Crystal, Space group, System, Theory, Volume [Å³/atom], experiment
IrNiSi2, Pmn21, -, DFT-r2SCAN, 13.3, -
Ti4NbN5, C2/m, +1% uniaxial strain along [100], GFN1-xTB (tight binding), 8.6, -
Sr₂CaTi₂O₇, #107, +0.75% uniaxial strain along [001], DFT-PBE, 13.0, -
Sr₃Ti₂SnO₉, #123, +3% biaxial strain in the (001) plane, DFT-PBE, 13.4, -
HfZrO₄, #115, +1.5% biaxial strain in the (001) plane, DFT-PBEsol, 11.2, -
Ni₂RuCuAl₂, #115, -, DFT-PBE, 15.3, -
TaNb2C3, Immm, -2.4% biaxial strain in the (100) plane, MACE-MPA-0 (machine-learned potential), 11.0, -
NbS2, P42/mnm, -, DFT-PBEsol, 19.8, -
cubic diamond (C), -, -1.5% uniaxial strain along [110], DFT (LDA), 5.4, "unstrained C (Fd-3m): volume = 5.67 Å³/atom (323 K, diffraction)"
Pb4Mn4PAs3, Pmm2, -, DFT-PBEsol, 20.0, -
Sr₂CoWS₆, #225, at 8 GPa, MACE-MPA-0 (machine-learned potential), 19.2, -
Nb₃Te₄, #176, -, SevenNet-l3i5 (machine-learned potential), 26.5, volume = 25.69 Å³/atom (diffraction)
Pb₂ZrSnO₆, #123, -, DFT-PBE, 14.4, -
As₄S₃Se₃, #8, -, MACE-MPA-0+D3(BJ) (machine-learned potential), 23.2, -
MgZn₃O₄, #156, -2% biaxial strain in the (0001) plane, DFT-PBEsol, 11.6, -
Re, #194, +1% uniaxial strain along [0001], DFT-r2SCAN, 14.8, -
MgZn₂, #15, -, PET-OMAD-S (machine-learned potential), 16.0, MgZn2 (P63/mmc): volume = 16.23 Å³/atom (diffraction)
cubic SrSnO3, Pm-3m, -, DFT-PBE, 13.8, SrSnO3 (Pnma): volume = 13.07 Å³/atom (diffraction)
MoWO₆, #38, -1.6% biaxial strain in the (001) plane, PET-OMat-S (machine-learned potential), 14.1, -
LiAg₂Cd, #225, -, MACE-MPA-0 (machine-learned potential), 18.2, -
HfSiO4, Fmmm, +2.4% biaxial strain in the (100) plane, MACE-MPA-0 (machine-learned potential), 24.5, unstrained HfSiO4 (I41/amd): volume = 10.73 Å³/atom (diffraction)
coesite (SiO₂), #15, -, BKS (force field), 11.6, volume = 11.39 Å³/atom (diffraction)
Sn₅SiGe₆, #157, -, DFT-PBEsol, 27.1, -
WVMo₂Te₈, #156, -, DFT (LDA), 24.2, -
Cr₃GaB₄, #47, +2.4% biaxial strain in the (001) plane, revTPSS, 8.8, -
HfZrV2W2, Pmma, -, DFT (LDA), 16.5, -
KFeSe₂, #15, +1% biaxial strain in the (001) plane, DFT-PBEsol, 26.1, -
LiHS, Ama2, -, AM05, 16.1, volume = 15.90 Å³/atom (diffraction)
NaBiZr₂O₆, #146, at 4 GPa, DFT (LDA), 12.8, -
cuprite Cu₂O, -, -, PBE+D3, 13.2, volume = 12.96 Å³/atom (diffraction)
Pb₂ZrTiO₆, #160, -, PW91, 13.8, -
Ta₅NbRu₆, #12, -, PET-OMAD-S (machine-learned potential), 15.5, -